Computed values

1. hydroxyl topaz (Al$_{2}$SiO$_{4}$(OH)$_{2}$) (Pnma): LDA ΔE$_{f}$ -2.76 eV atom⁻¹
2. Cd$_{4}$As$_{2}$Br$_{3}$ (Pa$\bar{3}$): r2SCAN0 ΔE$_{f}$ -0.71 eV atom⁻¹
3. VOCl (Pmmn): r2SCAN0 calculated band gap E$_{g}$ 4.37 eV [experiment: band gap = 2.0 eV (bulk)]
4. T′-phase Nd$_{2}$CuO$_{4}$: HSE06+D3 (remark: in its own antiferromagnetic order; 4f moments left out) magnetization M 0.00 Bohr magnetons per atom
5. hcp Y: r2SCAN+D4 spin magnetic moment of Y 0.41 Bohr magnetons
6. CsDyCdSe$_{3}$ (Cmcm), at the r2SCAN+rVV10 geometry: HSE (remark: 4f levels left out) calculated direct band gap 3.12 eV [experiment: band gap = 2.57 eV (single crystal, (010) face)]
7. RbSc(SeO3)2 (P63mc): GGA-PBEsol ΔE$_{f}$ -1.81 eV atom⁻¹
8. rock salt MgO: r²SCAN average volume per atom 9.3 Å³/atom [experiment: volume = 9.34 Å³/atom (296 K, diffraction)]
9. Li$_{2}$WO$_{3}$(TeO$_{3}$) (P2$_{1}$/c): PBE0 a-axis length 5.382 Å, lattice parameter b 13.076 Å, c 8.510 Å, interaxial angle β 124.87 °
10. cubic CeO$_{2}$: BLYP ΔE$_{f}$ -3.57 eV atom⁻¹ [experiment: formation enthalpy = -1088.7 kJ/mol (cerianite, 298.15 K)]
11. CoBr2 (P-3m1): LDA spin magnetic moment of Co 1.55 Bohr magnetons [experiment: ordered moment = 2.8 μB (for Co, by neutron diffraction)]
12. RbAg$_{2}$SbS$_{4}$ (P3$_{2}$21): MS2 ΔE$_{f}$ -0.39 eV atom⁻¹
13. Cs$_{2}$HgSn$_{3}$Se$_{8}$ (P2$_{1}$2$_{1}$2$_{1}$): r2SCAN0 average volume per atom 35.2 Å³/atom [experiment: volume = 33.20 Å³/atom (293 K, diffraction)]
14. natisite-type Li$_{2}$TiGeO$_{5}$: GGA-PBE average volume per atom 11.2 Å³/atom
15. CaB$_{4}$O$_{7}$ (P2$_{1}$/c): MS2 ΔE$_{f}$ -2.67 eV atom⁻¹ [experiment: formation enthalpy = -3488 kJ/mol, or -3.013 eV/atom (298 K)]
16. ZrIrSn (P-62c): BEEF-vdW average volume per atom 19.6 Å³/atom [experiment: ZrIrSn (P-62m): volume = 18.88 Å³/atom (diffraction)]